According to DFT-r2SCAN, H3MgNa [#167] has a volume of 11.0 Å3/atom. In the lab, H3MgNa (Pnma) shows a volume of 11.38 Å³/atom (diffraction).

According to anisotropic Eliashberg theory in PBEsol, Ti4Mo2ZnGe [P4/mmm] has an anisotropic Eliashberg Tc of 0.0 K.

At the DFT-PBEsol level, Hf2MgN3 [#164] shows a volume of 11.2 Å3/atom.

At the isotropic Eliashberg theory in PBEsol level, CaIn5Sn2 [#139] shows a superconducting transition temperature from isotropic Eliashberg theory of 4.5 K.

At the DFT-r2SCAN level, Ge2InY2 [#127] shows a ΔEf of -0.81 eV/atom.

According to r2SCAN+rVV10, Ba3Br3Sb [#221] has a computed band gap of 1.17 eV.

At the DFT-r2SCAN level, Re4Tc [#166] shows a density ρ of 19.15 g cm⁻³, a ΔE vs. competing phases of 5 meV/atom, an E_coh per atom of 7.28 eV/atom and a density of states at the Fermi energy of 0.64 per eV per atom.

At the DFT-PBEsol level, N3NaTh2 [#71] shows a ΔEf of -1.35 eV/atom.

According to DFT-r2SCAN, C2NTi3 [#194] has a density ρ of 5.00 g cm⁻³, an E_coh per atom of 6.93 eV/atom and a density of states at the Fermi energy of 0.24 per eV per atom.

At the PBEsol, Reuss's bound at 300 K level, AcPdSn [#62] shows a BR (300 K, PBEsol) of 72.9 GPa.

At the vdW-DF3-opt2 level, As7Cl2Ga9S2 [#31] shows a volume of 24.0 Å3/atom.

According to Boltzmann equation in r2SCAN, delafossite AgO2Sc (temperature: 300, grain: 20) has an average κL at 300 K (BTE, r2SCAN) of 23.89 W/m·K, a lattice thermal conductivity along the least conductive direction at 300 K (BTE, r2SCAN) of 21.41 W/m·K, a highest-to-lowest directional ratio of lattice thermal conductivity κl at 300 K obtained by solving the BTE with r2SCAN force constants of 1.35, a mean relative spectral width of the phonon modes at 300 K from Boltzmann transport theory at the r²SCAN level of 3.4 %, a fraction of the phonon thermal conductivity carried by interband tunneling at 300 K (r2SCAN BTE) of 1 % and a lattice thermal conductivity κL at 300 K with 20 nm grains (r2SCAN) of 8.6 W/m·K.

At the GW (G0W0 from r2SCAN) level, Br2PdPtS [#8] (start: r²SCAN) shows a computed band gap of 1.50 eV.

At the DFT-r2SCAN level, Ho2O6TiZn [#26] shows a volume of 12.6 Å3/atom.

According to DFT-r2SCAN, LiPtSb [#216] has a ΔEf of -0.66 eV/atom.

At the r2SCAN+rVV10 level, Br2La [#139] shows a density ρ of 5.66 g cm⁻³, a ΔE vs. competing phases of 14 meV/atom, an E_coh per atom of 4.46 eV/atom and a density of states at the Fermi energy of 0.32 per eV per atom.